First-principles data

When 4H-SnS$_2$ (P6$_3$mc) is calculated with r²SCAN+D3(BJ), the calculated minimum vertical band gap is 1.886 eV. In the lab, SnS2 (CdI2 type (C6), P-3m1) shows a smallest direct gap of 2.88 eV (direct transition, optical absorption).

When In$_3$YN$_4$ (Cmmm) is calculated with DFT-HSE06, the calculated minimum vertical band gap is 0.553 eV.

We ran DFT-PBE on HfGe$_2$SnO$_8$ (P$\bar{4}$m2) (same cell size and shape as HfZr$_2$SnO$_8$) (remark: doubtful: the gap is so narrow that the bands may be crossed or inverted) and found that its calculated minimum vertical band gap is 0.102 eV.

When SnPbTe$_2$ (R$\bar{3}$m) is calculated with DFT (LDA), the calculated minimum vertical band gap is 0.278 eV.

When BiBa$_2$ScO$_6$ (P4/mmm) is calculated with DFT-HSE06, the calculated minimum vertical band gap is 0.586 eV.

When MgGeN2 (R-3m) is calculated with DFT-PBEsol, the calculated minimum vertical band gap is 2.828 eV. When MgGeN2 (Pna21) is measured, the band gap is 4.28 eV (film, optical transmittance).

We ran PBE0@PBE on HfGeSi$_4$N$_8$ (I$\bar{4}$) and found that its calculated minimum vertical band gap is 4.456 eV.

When ordered BaZr$_{0.5}$Ti$_{0.5}$O$_3$ (P4mm) is calculated with WC, the calculated minimum vertical band gap is 2.369 eV.

We ran r²SCAN+rVV10 on ordered PbS$_{0.9}$Se$_{0.1}$ (C2/m) (+4.5% axial strain along [001] at fixed cross-section) (remark: doubtful: the cells may differ in a second way, such as a distortion that only some of them made, so their differences needn't come from the stated change) and found that its calculated minimum vertical band gap is 0.829 eV.

We ran HSE06@PBE on Pb3ZrSn2O9 (Cmmm) and found that its calculated minimum vertical band gap is 3.805 eV.

We ran PBE0@PBE on ordered In$_{0.5}$Al$_{0.5}$P$_{0.5}$Sb$_{0.5}$ (Pmm2) and found that its calculated minimum vertical band gap is 1.285 eV.

We ran GLLB-SC on ordered PbZr$_{0.5}$Ti$_{0.5}$O$_3$ (P4mm) ((001) biaxial strain, ε = +2.4%) and found that its calculated minimum vertical band gap is 3.468 eV.

We ran DFT-r2SCAN on VNbTa$_2$O$_{10}$ (Pm) (uniaxially strained by +1% along [100]) and found that its calculated minimum vertical band gap is 1.908 eV.

When Sn2SbTaO6 (I4/m) is calculated with DFT-r2SCAN, the calculated minimum vertical band gap is 1.393 eV.

When LiAgIn2S4 (I-4) (on the lattice of LiAgIn2Se4) is calculated with DFT-PBE, the calculated minimum vertical band gap is 0.987 eV.

We ran HSE06@PBE on an atomically thin sheet of ordered PbS$_{0.5}$Se$_{0.5}$ and found that its calculated minimum vertical band gap is 1.701 eV.

When AlAgLi$_2$N$_2$ (Pmn2$_1$) (under an applied pressure of 12 GPa) is calculated with WC, the calculated minimum vertical band gap is 0.243 eV.

When HgBr2 (P42/nmc) (-3% biaxial strain in the (001) plane, other dimensions held) is calculated with LDA (VWN), the calculated minimum vertical band gap is 1.028 eV. Experimentally, unstrained HgBr2 (Cmc21) has a band gap of 3.5 eV.

We ran DFT-PBE on GaYO$_3$ (I4/mcm) and found that its calculated minimum vertical band gap is 3.584 eV.

We ran DFT-PBEsol on PbSi$_2$C$_3$ (P6$_3$mc) (+3% biaxial strain in (11$\bar{2}$0), no Poisson relaxation) and found that its calculated minimum vertical band gap is 0.597 eV.

We ran HSE06@PBE on TlGeI3 (R3m) and found that its calculated minimum vertical band gap is 1.300 eV.

When GaScYN$_3$ (Imm2) ((001) biaxial strain, ε = +1.5%) is calculated with DFT-PBE, the calculated minimum vertical band gap is 1.697 eV.

When BiSbSeTe$_2$ (R3m) is calculated with GLLB-SC, the calculated minimum vertical band gap is 0.234 eV.

We ran DFT-HSE06 on In4SbAs2P (P-42m) (-3% biaxial strain in the (110) plane) and found that its calculated minimum vertical band gap is 0.435 eV.